First-principles data

Formula	Symmetry	System	Functional	Result	measured
Ba2BiTaO6	R-3	-1% biaxial strain in the (0001) plane	DFT-PBEsol	calculated energy gap 2.4 eV	Ba2BiTaO6 (R-3): band gap = 3.2 eV (film, 40 nm, optical absorption)
wurtzite ZnSe	P63mc	-	DFT-r2SCAN	softest optical mode frequency at q = 0 (negative if unstable) 53.85 cm-1	-
rock-salt scandium(III) nitride	Fm-3m	under biaxial strain of +2% in the (001) plane	revTPSS	cell volume per atom 12 Å³/atom	unstrained ScN (Fm-3m): volume = 10.94 Å³/atom (diffraction)
tetragonal CuFeSe2 (copper iron diselenide)	P-42m	under biaxial strain of +1.5% in the (001) plane	DFT-PBEsol	a 5.426 angstrom; unit-cell parameter c 5.259 angstrom; theoretical density 5.948 g/cm³; nearest-neighbor distance averaged over all atoms 2.374 angstrom; minimum first-shell coordination distance d_min of Cu 2.409 angstrom; first-shell Cu bond distance (max.) 2.713 angstrom	unstrained CuFeSe2 (eskebornite, Pm-3m): density = 5.44 g/cm³ (calculated from X-ray cell)